Calculated properties

Crystal; Space group; Case; Theory; Remark; low-frequency dielectric constant; measured
S2Zr; P-3m1, #164; -2.25% biaxial strain in the (0001) plane; PBE+D3(BJ); -; 39.4; unstrained S2Zr (P-3m1): static permittivity = 34.5 (in the basal plane, infrared reflectivity)
BC2N; Pmm2, #25; -2.25% biaxial strain in the (100) plane, other dimensions held; PBE; -; 6.7; -
ordered Sc0.5In0.5N; P-3m1, #164; -; PBEsol; doubtful; 43.6; -
TeZn; -; +1.5% biaxial strain in the (110) plane; PBE; doubtful; 12.5; unstrained TeZn (zincblende, F-43m): static permittivity = 10.1 (single crystal)
N2SiZn; R3m, #160; -; PBE; doubtful; 11.3; -
SeZn; P4/nmm, #129; +3% biaxial strain in the (001) plane; PBE+D3(BJ); doubtful; 14.6; unstrained SeZn (zincblende, F-43m): static permittivity = 9.2
AlAs2Ga2P; P3m1, #156; +2.4% uniaxial strain along [0001]; PBE; doubtful; 14.2; -
Se5Te; P1, #1; -2% uniaxial strain along [001]; PBEsol; doubtful; 38.9; -
4H-SZn; P63mc, #186; started as P63mc (form 2); PBE; -; 9.3; SZn (F-43m): static permittivity = 8.9 (300 K, oscillator fit to infrared reflectivity)
w-BN; -; +3% biaxial strain in the (0001) plane, other dimensions held; r2SCAN; -; 7.2; unstrained BN (phase not stated): static permittivity = 7.1
CdO6Si2Zn; R3, #146; -; PBEsol; -; 14.0; -
tetragonal O3PbTi; P4mm, #99; +1.6% biaxial strain in the (001) plane, other dimensions held; PBEsol; -; 100.0; unstrained O3PbTi (tetragonal perovskite, P4mm): static permittivity = 200 (298 K)
AlGaIn2O6; P-6m2, #187; -; PBEsol; -; 11.4; -
S; P3221, #154; at 4.5 GPa; PBE+D3(BJ); -; 11.0; S (Fddd) at ambient pressure: static permittivity = 4 (293 K, mean value)
AsOsP; Pmn21, #31; -; PBE; doubtful; 32.2; -
AgCs2F6Y; Fm-3m, #225; +1.5% biaxial strain in the (110) plane; r2SCAN; -; 10.9; -
La2PbTiO6; R-3; -; PBEsol; -; 77.0; -
Al2CdHfO6; P-3m1, #164; -; PBE; -; 14.9; -
CdGe2O6Zn; R3, #146; -; PBEsol; -; 15.1; -
Ba2MoO6Zn; Fm-3m, #225; at 12 GPa; PBEsol; -; 26.4; -
Be3CS; P3m1; -3.6% biaxial strain in the (0001) plane, other dimensions held; PBE+D3(BJ); -; 15.0; -
InYAl2N4; P-42m; -; PBE; -; 11.4; -
AlN; F-43m; -0.8% biaxial strain in the (001) plane; r2SCAN; -; 8.0; AlN (F-43m): static permittivity = 8.07 (film, from the ellipsometric dielectric function)
PbFCl-type CaClF; -; -; PBEsol; -; 10.5; -